Simulation summary

According to DFT (LDA), SiSe2 (P-3m1) has a mean atomic volume of 21 A^3/atom. Experiment gives SiSe2 (Ibam) a volume of 28.25 Å³/atom (diffraction). At the HSE12 level, Ti2V3Mn (R-3m) shows a mean atomic volume of 14 A^3/atom.